Stillinger-Weber (force field) gives CdZnSe2 [P3m1, No. 156] (biaxially strained by -0.5% in the (0001) plane) (remark: without LO-TO splitting) a highest zone-center phonon of 320 cm-1.
GGA-PBEsol gives GaAl2BP4 [Pmm2, No. 25] (remark: without LO-TO splitting) a highest zone-center phonon of 631 cm-1.
MACE-MPA-0 (machine-learned potential) predicts that Mg2Co3Cu3C2 [P-4m2] (remark: without LO-TO splitting) has a highest zone-center phonon of 526 cm-1.
PET-OMat-S (machine-learned potential) gives Bi3FeAl2O9 [P4/mmm, No. 123] (remark: without LO-TO splitting) a highest zone-center phonon of 747 cm-1.
GGA-PBEsol gives Ni4Al3Sn [Im-3m, No. 229] (remark: without LO-TO splitting) a highest zone-center phonon of 318 cm-1.
r²SCAN predicts that Cu2GaAlO4 [P-3m1, No. 164] (biaxially strained by +2% in the (0001) plane) (remark: without LO-TO splitting) has a highest zone-center phonon of 781 cm-1.
PET-MAD-S 1.6 (machine-learned potential) predicts that wurtzite SiGe [P63mc, No. 186] (-1% [1-100] uniaxial strain) (remark: without LO-TO splitting) has a highest zone-center phonon of 415 cm-1. Measurements on Si0.5Ge0.5 (diamond-type random alloy, Fd-3m) find a highest zone-centre phonon of 490 cm⁻¹ (film, 300 K, Raman scattering).
PET-OMat-S (machine-learned potential) gives hcp La [P63/mmc] (-1.6% biaxial strain in the (0001) plane) (remark: without LO-TO splitting) a highest zone-center phonon of 44 cm-1.
GGA-PBEsol gives SrTiO3 [Amm2, No. 38] (+1.6% [100] uniaxial strain) (remark: without LO-TO splitting) a highest zone-center phonon of 540 cm-1. As measured, unstrained SrTiO3 (cubic perovskite, Pm-3m) has a highest zone-centre phonon of 546.1 cm⁻¹ (single crystal, 300 K, FTIR reflectivity).
LDA predicts that alpha-Ta2C [P-3m1] (+2.4% biaxial strain in the (0001) plane, other dimensions held) (remark: without LO-TO splitting) has a highest zone-center phonon of 641 cm-1.
GFN1-xTB (tight binding) gives Ge3Si [R3m, No. 160] (biaxially strained by +2.4% in the (11-20) plane) (remark: without LO-TO splitting) a highest zone-center phonon of 310 cm-1.
GGA-PBE gives a two-dimensional crystal of GeSe (biaxially strained in plane by +1%) (remark: without LO-TO splitting) a highest zone-center phonon of 232 cm-1.
PET-MAD-S 1.6 (machine-learned potential) predicts that InScN2 [P3m1, No. 156] (remark: without LO-TO splitting) has a highest zone-center phonon of 556 cm-1.
SevenNet-l3i5 (machine-learned potential) gives Ge2ZrTiO6 [Pmm2] (remark: without LO-TO splitting) a highest zone-center phonon of 769 cm-1.
LDA predicts that trigonal Se [P3221] (-1.2% biaxial strain in the (0001) plane) (remark: without LO-TO splitting) has a highest zone-center phonon of 195 cm-1. Experimentally, unstrained Se (trigonal, P3121) has a highest zone-centre phonon of 237 cm⁻¹ (A1 mode, Raman scattering).
PBE+D3(BJ) gives chalcopyrite CdSiAs2 (remark: without LO-TO splitting) a highest zone-center phonon of 386 cm-1.